Computed values

Compound; Space group; Case; experiment; Functional; Calculated Eg [eV]
C6H6; Pbca; +0.75% biaxial strain in the (010) plane; unstrained C6H6 (Pbca): optical gap 4.7 eV (lowest singlet exciton); MN12-SX; 5.21
Sr2Cu2CoO2S2; I4/mmm; -; -; HSE06; 0.00
Zr3NbAl2C2; P3m1; -; -; HSE06; 0.00
C12H8N2O4; #2; pressure: 4 GPa; -; LDA; 1.88
C8H22N2O20; #2; pressure: 3 GPa; C8H22N2O20 (P-1) at ambient pressure: optical gap 4.01 eV; r²SCAN+D3(BJ); 3.46
ScAl2B6; #191; -; -; vdW-DF3-opt2; 0.00
MgAg2SiS2TeSe; #9; -; -; HSE06; 1.14
Na2AlH5; #123; (110) biaxial strain, ε = +2.4%; -; HSE06; 2.84
ZnSnGePAs; #1; -; -; HSE03+SOC; 0.29
TaPt3Se8; #12; +1.6% strain along the [001] axis, no transverse cell relaxation; -; HSE06+D3(BJ); 0.00
BaCu3InS4; #40; -; band gap 2.02 eV (UV-vis diffuse reflectance); r²SCANh; 1.91
ZrNbGa; #139; uniaxially strained by +3% along [110]; -; HSE06; 0.00
Mo8Ni; I4/mmm; -; -; HSE06; 0.00
C16H24B2P2; #2; pressure: 2 GPa; -; PBEsol+D3(BJ); 3.80
ordered Ta0.5Nb0.5MnNi2; #123; +1% strain along the [001] axis, no transverse cell relaxation; -; r2SCAN; 0.00
C2I4O2Pt2; #15; -2.25% biaxial strain in (001), no Poisson relaxation; -; HSE06+D3(BJ); 2.52